DFT results

Heusler Ru$_2$MnGe / rev-vdW-DF2 (remark: in its own antiferromagnetic order) / net spin moment 0.00 μB per atom
rhombohedral sulfur [No. 148] / optB88-vdW / unit cell dimension a 10.728 Å / unit-cell edge length c 4.232 Å [measured: a = 10.818, c = 4.28 Å]
Tm$_2$S$_3$ (thulium(III) sulfide) [No. 206] / DFT-r2SCAN / unit cell dimension a 12.488 Å [measured: a = 12.449 Å (θ, Mn2O3 type)]
mullite-type PbAlO(BO$_3$) / r2SCAN+D3 / unit cell dimension a 6.935 Å / b lattice parameter 5.729 Å / unit-cell edge length c 8.048 Å [measured: a = 6.921, b = 5.713, c = 8.021 Å (diffraction, on the paper's own axes)]
K$_2$CuGa$_3$Se$_6$ [No. 15], r2SCAN+rVV10 optimized structure / B3LYP / computed minimum direct band gap 2.66 eV
Y$_2$Fe$_{14}$B [No. 136] / r2SCAN+D3 / formation enthalpy -0.09 eV per atom
Pd3P2S8 [P-3m1] / DFT-HSE06 / computed minimum direct band gap 2.84 eV
rock-salt manganese sulfide / DFT-PBEsol / formation enthalpy -0.50 eV per atom [measured: formation enthalpy -214 kJ/mol (298 K, thermochemical tables)]
KY(TeO$_3$)$_2$ [No. 62] / vdW-DF3-opt2 / unit cell dimension a 13.402 Å / b lattice parameter 6.051 Å / unit-cell edge length c 8.420 Å [measured: a = 13.563, b = 5.991, c = 8.56 Å (298 K, diffraction, on the paper's own axes)]
In4Te3 [Pnnm] / r2SCANh / unit cell dimension a 12.962 Å / b lattice parameter 16.194 Å / unit-cell edge length c 4.437 Å [measured: a = 12.756, b = 15.63, c = 4.441 Å (diffraction, on the paper's own axes)]
wurtzite cadmium selenide [No. 186] / PBE0 (remark: the highest of several in any direction) / ω$_{LO}$(Γ) 205 cm⁻¹ [measured: zone-centre LO phonon 211 cm⁻¹]
monoclinic nickel diphosphide / vdW-DF2 / unit cell dimension a 6.858 Å / b lattice parameter 5.736 Å / unit-cell edge length c 5.774 Å / β 118.94 degrees [measured: a = 6.374, b = 5.616, c = 5.629 Å (single crystal, 100 K, single-crystal X-ray diffraction, on the paper's own axes)]
carlinite (thallium(I) sulfide) / revPBE+D3 / computed minimum direct band gap 1.13 eV [measured: band gap 1.12 eV (anti-CdI2-type superstructure, optical absorption)]
orthorhombic LaFeO3 [Pnma], on the r2SCAN+U structure / PBEsol with its own U and V / spin magnetic moment of Fe 3.88 μB [measured: ordered moment 4.4 μB (for Fe, at 110 K, by neutron diffraction, on a polycrystal)]
rock-salt ytterbium telluride / revPBE+D3 / computed band gap E$_g$ 0.00 eV [measured: band gap 2.0 eV]
CaTa4O11 [P6322] / r2SCAN0 / total (electronic + ionic) dielectric constant 33.0 [measured: static permittivity 52.3 (along c, LCR meter)]